First-principles data

V$_{11}$Co (space group Immm) ([001] axis strained uniaxially by +2.4%) was studied in r²SCAN, where its lattice parameter along the a axis equals 4.168 angstrom, its b equals 5.904 angstrom, its lattice constant c equals 12.60 angstrom, its crystallographic density D$_x$ equals 6.632 g/cc, its average nearest-neighbor distance equals 2.550 angstrom and its minimum first-shell distance around V equals 2.547 angstrom.
Within r²SCAN, Zr$_5$Ge$_3$ (space group P6$_3$/mcm) (under 6 GPa) is found to have a lattice parameter along the a axis of 7.973 angstrom, a lattice constant c of 5.525 angstrom, a crystallographic density D$_x$ of 7.359 g/cc, an average nearest-neighbor distance of 2.734 angstrom, a minimum first-shell distance around Zr of 2.724 angstrom and a maximum distance from Zr to its first-shell neighbors of 3.488 angstrom. Experimentally, Zr5Ge3 (Mn5Si3 type, P63/mcm) at ambient pressure has a = 7.99 Å (at 31.2% Ge) and a density of 7.29 g/cm³ (x-ray density).
C$_{18}$H$_{10}$Cl$_2$O$_2$S$_2$ (space group P$\bar{1}$) was studied in r2SCAN+D3(BJ), where its lattice parameter along the a axis equals 3.830 angstrom, its b equals 8.759 angstrom, its lattice constant c equals 11.20 angstrom, its crystallographic density D$_x$ equals 1.748 g/cc, its average nearest-neighbor distance equals 1.266 angstrom and its minimum first-shell distance around C equals 1.080 angstrom. Measurements on C18H10Cl2O2S2 (P-1) find a = 3.861, b = 8.825, c = 11.232 Å (single crystal, 130 K, single-crystal X-ray diffraction, on the paper's own axes).
Within r²SCAN, PdNiSn$_4$ (space group P4/mmm) ([001] axis strained uniaxially by +2.25%) is found to have a lattice parameter along the a axis of 4.444 angstrom, a lattice constant c of 6.570 angstrom, a crystallographic density D$_x$ of 8.190 g/cc, an average nearest-neighbor distance of 2.738 angstrom, a minimum first-shell distance around Sn of 2.725 angstrom and a maximum distance from Sn to its first-shell neighbors of 3.417 angstrom.
Within r²SCAN, Ca$_2$BiTaO$_6$ (space group Amm2) is found to have a lattice parameter along the a axis of 7.444 angstrom, a b of 5.979 angstrom, a lattice constant c of 9.508 angstrom, a crystallographic density D$_x$ of 4.442 g/cc, an average nearest-neighbor distance of 2.008 angstrom and a minimum distance from Bi to any other atom of 2.059 angstrom.
Within GGA-PBEsol, weberite-type Gd$_3$NbO$_7$ (space group C222$_1$) (under 15 GPa) is found to have a lattice parameter along the a axis of 7.188 angstrom, a b of 10.30 angstrom, a lattice constant c of 7.371 angstrom, a crystallographic density D$_x$ of 8.238 g/cc, an average nearest-neighbor distance of 2.063 angstrom and a minimum first-shell distance around Gd of 2.180 angstrom.
C$_5$H$_5$Br$_2$N (space group Pca2$_1$) was studied in r2SCAN+D3(BJ), where its lattice parameter along the a axis equals 14.21 angstrom, its b equals 4.508 angstrom, its lattice constant c equals 10.60 angstrom, its crystallographic density D$_x$ equals 2.338 g/cc, its average nearest-neighbor distance equals 1.237 angstrom and its minimum first-shell distance around N equals 1.058 angstrom. Experiment gives C5H5Br2N (Pca21) a = 14.273, b = 4.601, c = 10.753 Å (297 K, diffraction, on the paper's own axes).
Within HSE, TiSn$_3$O$_8$ (space group Immm) is found to have a lattice parameter along the a axis of 6.276 angstrom, a b of 6.660 angstrom, a lattice constant c of 6.675 angstrom, a crystallographic density D$_x$ of 6.333 g/cc, an average nearest-neighbor distance of 1.998 angstrom and a minimum first-shell distance around Ti of 1.964 angstrom.
Within r²SCAN, HfAu$_5$Zn$_4$ (space group P4/mmm) ((001) biaxial strain, ε = +1%) is found to have a lattice parameter along the a axis of 3.176 angstrom, a lattice constant c of 16.27 angstrom, a crystallographic density D$_x$ of 14.42 g/cc, an average nearest-neighbor distance of 2.756 angstrom, a minimum first-shell distance around Zn of 2.735 angstrom and a maximum distance from Zn to its first-shell neighbors of 2.756 angstrom.
KInS$_2$ (space group Pna2$_1$) ((100) biaxial strain, ε = -1%) was studied in r²SCAN, where its lattice parameter along the a axis equals 6.598 angstrom, its b equals 10.59 angstrom, its lattice constant c equals 6.473 angstrom, its crystallographic density D$_x$ equals 3.203 g/cc, its average nearest-neighbor distance equals 2.605 angstrom and its minimum first-shell distance around S equals 2.452 angstrom.
Within r²SCAN, In$_2$Sn$_7$ (space group P$\bar{3}$1m) is found to have a lattice parameter along the a axis of 5.790 angstrom, a lattice constant c of 8.450 angstrom, a crystallographic density D$_x$ of 7.178 g/cc and an average nearest-neighbor distance of 3.333 angstrom.
LiTaIrAl (space group F-43m) was studied in r²SCAN, where its lattice parameter along the a axis equals 6.128 angstrom, its crystallographic density D$_x$ equals 11.75 g/cc and its average nearest-neighbor distance equals 2.654 angstrom.